When the decomposition of the ZnF adsorbate to Zn and F adatoms on tungsten (110) is calculated with rev-vdW-DF2, the Zn-F distance in the transition state (breaking bond) is 2.56 Å, the magnitude of the transition state's imaginary frequency (rigid slab) is 39 cm-1, the net Bader charge on the adsorbate in the transition state is -0.52 e and the zero-point correction to the forward barrier is -0.01 eV.
When HCl adsorbed on aminated monoclinic HfO2(001), with 3.8 bridging NH2 and 3.8 bridging OH per nm² (coverage 0.95 per nm², reacted: split into Cl (on Hf) and H (on O), 1 Cl-H bond opened) is calculated with rev-vdW-DF2//r2SCAN+rVV10 (remark: not checked against measurements; the surface is metastable, as it has a lower form; other products may be lower), the reactive adsorption energy from the gas (negative if exothermic) is -1.20 eV.
When an H on metal at interstitial H (charge -1) in amorphous indium gallium oxide with an atomic In:Ga ratio of 1:1 is calculated with LAK on r2SCAN geometries (remark: such values missed their lab check, which had only other elements; a learned potential made the glass; some sites include a lasting rearrangement of the glass; most sites probably have a lower form), the size of the quadrupole coupling C_Q of ²H (mean over 16 sites) is 0.073 MHz, the size of the quadrupole coupling C_Q of ²H (lowest of 16 sites) is 0.043 MHz, the size of the quadrupole coupling C_Q of ²H (highest of 16 sites) is 0.109 MHz, the scatter (1σ) of the size of the quadrupole coupling C_Q of ²H (over 16 sites) is 0.021 MHz, the size of the quadrupole coupling C_Q of ²H (mean over the 3 sites where it's bonded to 2 In) is 0.060 MHz and the size of the quadrupole coupling C_Q of ²H (mean over the 8 sites where it's bonded to 1 In and 1 Ga) is 0.084 MHz.
We ran rev-vdW-DF2 on r2SCAN+rVV10 geometries on one Re atom on free-standing monolayer 1H-MoS2 with O in place of one S of the upper face (remark: not checked against measurements; a trap on the path costs more to leave; from below, a trap on the path costs more to leave) and found that its barrier to pass through the sheet from where it lands (from above) is 1.59 eV and its barrier to pass through the sheet from where it lands (from below) is 1.36 eV.
When the aqueous-phase ligand substitution [Ca(H$_{2}$O)$_{9}$]²⁺ + C$_{2}$H$_{3}$O$_{2}$⁻ → [Ca(C$_{2}$H$_{3}$O$_{2}$)(H$_{2}$O)$_{6}$]⁺ + 3 H$_{2}$O (ligand, in any protonation state: acetate) is calculated with PBE0-D3(BJ)/SMD//B3LYP-D4 with no outer waters (remark: the same calculation in ωB97M-V/SMD missed its lab check; the method's mean absolute error on like measurements is 8.8 log units), the log10 of the binding constant at 25 °C is 8.8.
When wz-Al$_{0.67}$Sc$_{0.33}$N with a cation-site Gd concentration of 16.7% (zero pressure, one Al$_{24}$Sc$_{16}$Gd$_{8}$N$_{48}$ SQS) is calculated with r2SCAN (remark: the same calculation in r2SCAN+rVV10 missed its lab check), the optical permittivity perpendicular to c is 5.50 and the optical permittivity along c is 5.67.
We ran r2SCAN on a Zn atom (bonded to 4 O; 3.19 Å from the defect) at interstitial H (charge +1; as a hydroxyl; nearest metals Zn at 2.5 Å, In at 2.5 Å, In at 2.7 Å, In at 2.7 Å and In at 2.8 Å) in amorphous indium zinc oxide with an atomic In:Zn ratio of 1:2 (remark: not checked against measurements; a learned potential made the glass; without the cell's charged background, about 0.2 eV higher per unit of positive charge; with the core hole its sign may differ) and found that its initial-state Zn 1s binding-energy shift (relative to its element's mean in the defect-free film) is 0.42 eV and its initial-state Zn 1s binding-energy shift (relative to the same atom without the defect) is 0.15 eV.
We ran r2SCAN ΔSCF on r2SCAN+rVV10 geometries on an S atom (bonded to N and Si of the surface; accepting an H bond from N) of reacted atomic S (turned into H2NS (with NH2 from the slab, on Si)) on β-Si$_{3}$N$_{4}$ (0001) with surface densities of 6.0 nm⁻² for NH$_{2}$ and 6.0 nm⁻² for NH (surface coverage 0.67 nm⁻²) (remark: not checked against measurements; other products may be lower) and found that its core-level S 2p3/2 binding-energy shift (relative to S bonded to 2 H in gaseous H2S) is -3.44 eV, its initial-state part of the S 2p3/2 shift (relative to S bonded to 2 H in gaseous H2S) is -1.00 eV and its final-state (screening) part of the S 2p3/2 shift (relative to S bonded to 2 H in gaseous H2S) is -2.44 eV.
We ran r2SCAN+rVV10//rev-vdW-DF2 on the reaction CH3CH(CH3)NC(CH3)O* → CH3CH(CH2)NC(CH3)O* + H* on Co(0001) (remark: not checked against measurements) and found that its reaction energy (each species adsorbed separately) is 0.00 eV.
We ran HSE06-D3(BJ)//r2SCAN+rVV10 with a ωB97M-V cluster correction on the etch step (*CH2)(*O)2SiF + HF(g) + H2O(g) → (*CH2)(*O)SiF2 + *OH + H2O(g) (HF breaking the Si-O back bond, with H2O as the proton's relay; CH2 in place of one of the site's O neighbours) on α-cristobalite SiO$_{2}$(101) surface with 4.9 single silanols/nm² (1.63 nm² supercell) (remark: r2SCAN+rVV10 missed its lab check on barriers) and found that its activation barrier (from the adsorbed state) is 1.46 eV, its transition-state energy (relative to the separated reactants) is 0.25 eV and its reverse barrier (from the adsorbed products) is 0.52 eV.
When the gas-phase reaction Si3H8 + H2O → SiH2(SiH3)(OH) + SiH4 is calculated with ωB97M-V//PBE0-D3(BJ) (remark: not checked against measurements; the barrier from the reactants' complex may be much higher), the activation enthalpy at 298 K (one step, from separated reactants) is 156.8 kJ/mol, the Gibbs energy of activation at 298 K and 1 bar (one step, from separated reactants) is 200 kJ/mol, the Gibbs energy of activation at 500 K and 1 bar (one step, from separated reactants) is 229 kJ/mol and the Gibbs energy of activation at 700 K and 1 bar (one step, from separated reactants) is 257 kJ/mol.
When the reaction Mo(CO)6 → Mo(CO)5* + CO on 4H-SiC(0001), with one H on each top Si atom (0.98 nm² cell, gas at 10 Pa) is calculated with transition-state theory on optB88-vdW//r2SCAN+rVV10 (remark: r2SCAN+rVV10 missed its lab check on sticking probabilities; on the hexagonally stacked one of this polytype's two terraces; the saddle may be that of another motion), the log10 of the net rate per site in s⁻¹, ignoring competing reactions (150 °C) is -12.5, the log10 of the net rate per site in s⁻¹, ignoring competing reactions (250 °C) is -9.9, the log10 of the net rate per site in s⁻¹, ignoring competing reactions (350 °C) is -8.0 and the log10 of the net rate per site in s⁻¹, ignoring competing reactions (450 °C) is -6.7.
We ran HSE06 ΔSCF on r2SCAN geometries on a Zn atom (neighbours O at 1.88, 1.98 and 2.06 Å; H at 1.71 Å; nearest metal Ga at 2.81 Å; 1.71 Å from the defect) at an O vacancy holding one H (charge +1; as H on metal; the missing O was bonded to 1 Ga and 2 Zn; nearest metals Zn at 1.9 Å, Zn at 2.1 Å, Ga at 2.1 Å, Zn at 2.8 Å and In at 3.3 Å) in amorphous InGaZnO4 (remark: not checked against measurements; a learned potential made the glass; includes a lasting rearrangement of the glass; without the cell's charged background, about 0.2 eV higher per unit of positive charge) and found that its core-level Zn 2p binding-energy shift (relative to its element's mean in the defect-free film) is 0.37 eV.
We ran transition-state theory on optB88-vdW//r2SCAN+rVV10 on the reaction [C4H9S]* + Mo(PhEt)2 → [C4H9S]Mo(PhEt)* + PhEt (Mo(PhEt)2 = bis(ethylbenzene)molybdenum) at a full inhibitor layer of butanethiol (bound by BuSH → C4H9S* + ½ H2; 5.9 per nm²) on bare Mo(110) slab (A = 1.54 nm², P = 10 Pa) (remark: not checked against measurements; a structure isn't fully relaxed; from a constrained structure, not a true saddle; its electronic state is in doubt; the final products' energy is unknown; with estimated vibrations) and found that its log10 of the net rate per site in s⁻¹, ignoring competing reactions (150 °C) is -89.0, its log10 of the net rate per site in s⁻¹, ignoring competing reactions (250 °C) is -72.4 and its log10 of the net rate per site in s⁻¹, ignoring competing reactions (350 °C) is -61.1.
When the reaction O-[C3H9Si]* + MoCl5 → O-MoCl4* + [C3H9Si]Cl at a full inhibitor layer of (dimethylamino)trimethylsilane (bound by SiMe3(NMe2) + H* → SiC3H9* + C2H7N; 2.7 per nm²), less one molecule per cell, on amorphous WO3 with 4.1 OH per nm² (a model of tungsten's native oxide) (1.46 nm² cell) is calculated with r2SCAN+rVV10 (remark: not checked against measurements; one patch of a glass that a learned potential made), the reaction energy (from the separated reactants to the adsorbed products) is 0.08 eV.
We ran dielectric-dependent r2SCAN hybrid on r2SCAN geometries on the positive Frank partial dislocation in aluminum antimonide (AlSb) (F$\bar{4}$3m, No. 216) (b = 1/3⟨111⟩, line direction ⟨110⟩, stacking fault on (111), lowest-energy core structure found, dislocation dipole array with core separation 23 Å) (remark: the same calculation in HSE06 missed its lab check) and found that its highest filled level above the bulk valence band (over both cores, with a bulk gap of 1.92 eV) is 0.22 eV and its lowest empty level above the bulk valence band (over both cores, with a bulk gap of 1.92 eV) is 0.81 eV.
We ran PBE0-D3(BJ)//ωB97X-D3(BJ) on the gas-phase protolysis Mo(CH2CHCH2)Cp(CO)2 + HCOOH → Mo(HCOO)Cp(CO)2 + CH3CHCH2 (remark: the same calculation in ωB97M-V missed its lab check on transition metals' reaction enthalpies) and found that its reaction enthalpy at 298 K is 7.3 kJ/mol.
We ran PBEsol on a rocksalt SrO/BaO (111) superlattice (1 cation layers alternating with 1, no applied stress, R$\bar{3}$m space group) (remark: not checked against measurements) and found that its lowest zone-center optical phonon (16-atom cell, no LO-TO splitting) is 69 cm-1 and its highest zone-center optical phonon (16-atom cell, no LO-TO splitting) is 402 cm-1.
We ran r2SCAN on an O atom (of a hydroxyl; neighbours Zn at 1.94 Å (which has 4 O), Zn at 2.05 Å (4 O), Zn at 2.07 Å (4 O); H at 1.003 Å; 1.0 Å from the defect) at interstitial H (charge +1; as a hydroxyl; nearest metals Zn at 2.4 Å, Zn at 2.4 Å, Zn at 2.6 Å, Zn at 2.8 Å and Zn at 2.8 Å) in amorphous gallium zinc oxide with an atomic Ga:Zn ratio of 1:5 (remark: not checked against measurements; a learned potential made the glass; includes a lasting rearrangement of the glass; without the cell's charged background, about 0.2 eV higher per unit of positive charge; with the core hole its sign may differ) and found that its initial-state O 1s binding-energy shift (relative to its element's mean in the defect-free film) is 1.07 eV and its initial-state O 1s binding-energy shift (relative to the same atom without the defect) is 1.10 eV.
When osmium (Os) (P6$_{3}$/mmc, No. 194) is calculated with r2SCAN, the bulk modulus is 427 GPa. In experiments on Os (P63/mmc), the bulk modulus is 399 GPa (powder, room-temperature compression).
When the reaction cyclo[CCCHCHCHCH]* → CCHCHCHCHC* on Ru/Si-terminated CsCl-type RuSi(110) is calculated with harmonic transition-state theory on RPBE//rev-vdW-DF2, the log10 of the forward rate constant in s⁻¹ (200 °C) is -2.3, the log10 of the forward rate constant in s⁻¹ (300 °C) is 0.4, the log10 of the forward rate constant in s⁻¹ (400 °C) is 2.2 and the log10 of the backward rate constant in s⁻¹ (300 °C) is 10.0.
We ran ωB97M-V//ωB97X-D3(BJ) on the gas-phase dissociation TaCl4 → TaCl3 + Cl (remark: not checked against measurements; a ground state's spin is unsure; spin-contaminated) and found that its bond dissociation energy at 0 K is 4.27 eV.
We ran transition-state theory on PBEsol with r2SCAN+rVV10's prefactor on an isolated F adatom on single-layer WSe$_{2}$ (remark: the same calculation in r2SCAN+rVV10 missed its lab check on barriers; only a scale, as the barrier is under 3 kT) and found that its rate per path of hopping in the easiest direction (100 °C) is 2.8e+11 s⁻¹, its rate per path of hopping in the easiest direction (250 °C) is 6.3e+11 s⁻¹ and its rate per path of hopping in the easiest direction (400 °C) is 9.8e+11 s⁻¹.
When Al/Ni-terminated NiAl(110) with adsorbed NiCl$_{2}$ is calculated with detailed balance with unit sticking on rev-vdW-DF2 (remark: this method missed its lab check on binding energies), the log10 of the desorption rate constant in s⁻¹ (200 °C) is -15.6, the log10 of the desorption rate constant in s⁻¹ (300 °C) is -10.0 and the log10 of the desorption rate constant in s⁻¹ (400 °C) is -6.1.